HfCoNiSi2 in I-4m2, +0.75% biaxial strain in the (100) plane | PET-OMat-S (machine-learned potential) | energy relative to the unstrained structure: 1.208 meV atom⁻¹ | mean in-plane stress σ∥ (positive = tensile): 1.935 GPa
trigonal Te | rev-vdW-DF2 | cell volume per atom: 33.5 Å3/atom [experiment: volume 33.94 Å³/atom (diffraction)]
TaNbP2 in Pmm2, -3% biaxial strain in the (001) plane | DFT (PBE) | theoretical Eg: 0.00 eV
Cu2PbSnS5 in P3m1 | vdW-DF-cx | cell volume per atom: 19.2 Å3/atom
SnGe in P6_3mc | DFT (PBE) | bulk modulus: 46 GPa
In4SbP3 in P-43m, +0.8% biaxial strain in the (001) plane | GFN1-xTB (tight binding) | cell volume per atom: 28.4 Å3/atom
WMoS4, ultrathin sheet, +2% uniaxial strain in its plane, at right angles to a shortest lattice vector, other dimensions held | DFT (PBE) | E_vac − E_CBM: 4.34 eV
rock salt InN in Fm-3m | DFT-LDA | cell volume per atom: 12.4 Å3/atom [experiment: InN (P63mc): volume 15.39 Å³/atom (diffraction)]
SrY2Si2 in P4mm | PET-OMat-S (machine-learned potential) | cell volume per atom: 36.7 Å3/atom
Hg5S2Se2Te in C222 | HSE06 hybrid DFT (remark: doubtful: it includes the strain energy of another functional's geometry) | total energy with respect to the Imm2 configuration with 29% unlike-atom pairs: 0.514 meV atom⁻¹
L21 Co2FeAl | SevenNet-0 (machine-learned potential) | bulk modulus: 185 GPa
LiOH in P4/nmm, -1.5% uniaxial strain along [100] | MACE-MPA-0+D3(BJ) (machine-learned potential) | cell volume per atom: 8.9 Å3/atom [experiment: unstrained LiOH (P4/nmm): volume 9.08 Å³/atom (diffraction)]
Ba2ZrPbO6 in P4/mmm | DFT (PBE) (remark: doubtful) | minimum optical phonon frequency ω_min at the Γ point (imaginary modes negative): -67.02 cm^-1
SnPbTe2 in R-3m | DFT (PBEsol) | theoretical minimum direct energy gap: 0.239 eV
PbZrO3 in Amm2, +2% biaxial strain in the (001) plane | PET-MAD-S 1.6 (machine-learned potential) | cell volume per atom: 15.0 Å3/atom [experiment: unstrained PbZrO3 (Amm2): volume 14.36 Å³/atom (diffraction)]
Ga3Al2NAs4 in R3m | GFN1-xTB (tight binding) | cell volume per atom: 20.8 Å3/atom
TaNbWC3 in P3m1, -1.5% biaxial strain in the (0001) plane, other dimensions held | r2SCAN meta-GGA | electronic density of states near the Fermi level (within about 0.2 eV): 0.379 states/eV per atom | energy relative to the unstrained structure: 12.59 meV atom⁻¹ | mean in-plane stress σ∥ (positive = tensile): -12.73 GPa
PbSrHfNbO6 in F-43m, -1.5% biaxial strain in the (001) plane | MACE-MPA-0 (machine-learned potential) | cell volume per atom: 13.8 Å3/atom
α-HgI2, +1.2% biaxial strain in the (001) plane | PET-OMAD-S+D3(BJ) (machine-learned potential) | cell volume per atom: 36.6 Å3/atom [experiment: unstrained HgI2 (P42/nmc): volume 39.46 Å³/atom (diffraction)]
W2HfSi6 in C2/m | DFT (PBE) | crystallographic density Dx: 9.060 g/cm3 | ⟨dNN⟩: 2.639 angstrom | lattice parameter a: 8.657 angstrom | lattice constant b: 3.260 angstrom | unit cell dimension c: 9.993 angstrom | ∠(a, c) of the conventional cell: 111.7 degrees
LuGaO3 in C2/m | WC | theoretical Eg: 2.88 eV
Fe3Mn4Pt in I4/mmm | DFT (PBEsol) (remark: doubtful: a missing or small moment may come from starting with too little spin, or none) | electronic density of states near the Fermi level (within about 0.2 eV): 1.467 states/eV per atom
Cr3Ir in Pm-3n | DFT (PBE) (remark: doubtful) | electronic density of states near the Fermi level (within about 0.2 eV): 1.528 states/eV per atom
SbVC2 in P6_3mc | r2SCAN meta-GGA | lattice parameter a: 3.333 angstrom | unit cell dimension c: 11.56 angstrom | crystallographic density Dx: 5.877 g/cm3 | ⟨dNN⟩: 2.036 angstrom
HgCTe2 in R3m | DFT-LDA | electronic density of states near the Fermi level (within about 0.2 eV): 0.512 states/eV per atom | mean magnitude of the group velocity on the Fermi surface: 4.526 10⁵ m/s
HfPd5 in F-43m, at 10 GPa | DFT (PBE) | lattice parameter a: 7.212 angstrom | crystallographic density Dx: 12.58 g/cm3 | ⟨dNN⟩: 2.693 angstrom
graphite (C) in P63/mmc, -2.4% biaxial strain in the (0001) plane | DFT-LDA | minimum optical phonon frequency ω_min at the Γ point (imaginary modes negative): 46.98 cm^-1
Li2SnTeO6 in R3 | SevenNet-l3i5 (machine-learned potential) | arithmetic mean of the Voigt and Reuss shear moduli: 79.14 GPa | Young's modulus E in the Hill approximation: 195.1 GPa | elastic tensor component C11: 217.2 GPa | elastic tensor component C12: 59.70 GPa | elastic tensor component C13: 78.95 GPa | elastic tensor component C33: 226.4 GPa
YHfFe4 in F-43m | PET-OMat-S (machine-learned potential) | polycrystalline longitudinal sound velocity: 4.181 km s⁻¹ | transverse elastic wave velocity in the polycrystal: 2.387 km s⁻¹ | θD from elastic constants: 321.4 K
V3Fe3Co2 in P-4m2 | PET-OMat-S (machine-learned potential) | bulk modulus: 193 GPa
Ni3Cu4 in I4/mmm | DFT-LDA | electronic density of states near the Fermi level (within about 0.2 eV): 0.897 states/eV per atom | spin polarization P close to the Fermi level: -40.16 % | max. atomic spin moment ms: 0.408 μ_B
B2 RbCl, +1% biaxial strain in the (110) plane | PBEsol+SOC (remark: doubtful) | harmonic average of the effective mass of holes over crystal directions: 1.416 m₀